Computed values

crystal	space group	system	observed	functional	calculated smallest direct gap [eV]
C₇H₃F₂P	P2₁/m	-	-	HISS+SOC	3.935
CH₄N₂Se	Pmc2₁	3 GPa	-	DD-r²SCANH	4.910
orthorhombic PbO	-	-	PbO (P4/nmm): smallest direct gap = 2.84 eV (300 K, optical absorption)	rev-vdW-DF2	2.209
C₁₆H₆Cl₂N₄	P2₁/c	3 GPa	-	DSH	3.030